Calculated properties

Crystal  Symmetry  Case  Functional  Computed Eg [eV]  expt.
Ba2Cu2HfS5  C2/m  -  DD-r2SCANH with spin-orbit coupling  1.30  -
AgCu7In8S16  I-4  -  HSE06  1.29  -
Y2AgHg  Fm-3m  -  r2SCAN  0.00  -
K2PtSe2  Immm  -  HSE06  2.00  -
ilmenite-type TlSbO3  -  -  HSE06  3.26  -
Ca2H3Br  P-3m1  -  DD-r2SCANH with spin-orbit coupling  3.45  -
SrNb2O4  Pbcm  -  r2SCANh  1.86  -
Ag2BeSiS4  I-4  -  HSE06+D3  3.43  -
Pt2In2O7  Fd-3m  -  HSE06  3.83  -
Nb4GaB  P4/mcc  -  r2SCAN  0.00  -
ordered PbTe0.8Se0.2  R-3m  -  HSE06  1.00  -
Li2ZrO3  C2/m  -  r2SCAN  4.72  Li2ZrO3 (C2/c): smallest direct gap 5.5 eV (powder, UV-vis diffuse reflectance)
Ca2YW2O8(AsO4)  I41/a  -  HSE06  5.46  -
ordered CdTe0.25Se0.75  Pmm2  -  an optimally tuned hybrid with spin-orbit coupling  1.57  -
Cu2Cd3P10  R3m  -  r2SCAN  1.13  -
BiScO4  P2/c  -  r2SCAN  1.53  -
NaSrZrSbO6  F-43m  -  r2SCAN  4.39  -
RuTe2  Pa-3  -  r2SCAN  0.29  band gap 0.39 eV (single crystal, optical absorption)
CaRu2B2  I4/mmm  -  r2SCAN  0.00  -
Cs2NaGaP2  Ibam  -  G0W0 with spin-orbit coupling  2.45  -
Ba3CaNb2O9  P-3m1  -  HSE06  4.29  -
Ag2HgSiSe2S2  C2  -  r2SCAN+rVV10  0.78  -
LaCrO3  Pnma  -  HSE06  4.40  optical gap 3.4 eV (orthorhombic, optical measurement)
Ba8W7N24S  P1  -  HSE06  2.20  -
Zr42Ru14O14Se  P1  spin polarization neglected  r2SCAN  0.00  -
CrRe2O8  P-3m1  -  r2SCAN  0.00  -
Nb5Ga3B  P63/mcm  -  r2SCAN  0.00  -
BeSiAsP  Cc  start: r²SCAN  GW (G0W0 from r2SCAN)  1.98  -
ordered ZnSe0.2S0.8  I-4  -  DD-r2SCANH with spin-orbit coupling  3.69  -
ordered ZnTe0.5Se0.5  P3m1  -  DD-r2SCANH with spin-orbit coupling  1.52  ZnTe0.5Se0.5 (alloy, F-43m): band gap 2.12 eV
ordered CuGaTe0.5Se1.5  C2  -  HSE06  1.35  -
Bi12SiO20  I23  -  r2SCAN  2.91  band gap 3.25 eV (single crystal, spectroscopic ellipsometry)